Calculated properties

Crystal; Symmetry; experiment; Theory; E_f [eV atom⁻¹]
tetragonal LiMgBN2; I-4m2, #119; -; r2SCAN; -1.09
monoclinic Sc3Te2Se2; C2/m, #12; -; r2SCAN; -1.69
rhombohedral CsPb12; R-3, #148; -; r2SCAN; -0.01
orthorhombic potassium oxalate (K2C2O4); Pbam, #55; formation enthalpy -1347 kJ/mol, or -1.745 eV/atom (powder, 298.15 K, solution calorimetry); r2SCAN; -1.68
Ga2SiSe; I-42d; -; r2SCAN+rVV10; -0.30
Al2Mo3O12; Pbcn; -; HSE06; -2.31
monoclinic PrVO3; P2_1/c, #14; -; r2SCAN+U; -3.19
hexagonal Sr3Pd2P3; P-62m, #189; -; r2SCAN; -1.07
monoclinic YIn3N4; Cm, #8; -; r2SCAN; -0.48
orthorhombic Ca2Al4Si5O18; Cccm, #66; -; r2SCAN; -3.20
orthorhombic La3Hg13; Amm2, #38; -; r2SCAN; -0.37
MgZnS2; P-4m2; -; r2SCAN; -1.30
orthorhombic BaMnS2; Pnma, #62; -; r2SCAN; -1.81
Li2Ga2GeS6; Fdd2; -; r2SCAN+rVV10; -0.94
ScPt7Ge2; I4/mmm; -; r2SCAN; -0.73
rhombohedral AlGeSe; R-3m, #166; -; HSE06; -0.59
orthorhombic Ti8Al; Cmcm, #63; -; r2SCAN; -0.11
monoclinic Ca3Si2P4; P2_1/c, #14; -; r2SCAN+rVV10; -1.05
orthorhombic PbCd2O4; Imma, #74; -; HSE06; -0.97
Sr3ZnGa; Cmcm; -; r2SCAN+rVV10; -0.26
Kurrol's salt (NaPO3); P21/c; (NaPO3)3 (Pnma): formation enthalpy -878.6 kcal/mol (298 K); r2SCAN; -2.40
tetragonal LaHgSn2; P4/mmm, #123; -; r2SCAN; -0.55
hexagonal AcAu3; P6_3/mmc, #194; -; r2SCAN; -0.76
monoclinic Ag7Te3S; Cm, #8; -; r2SCAN+rVV10; -0.03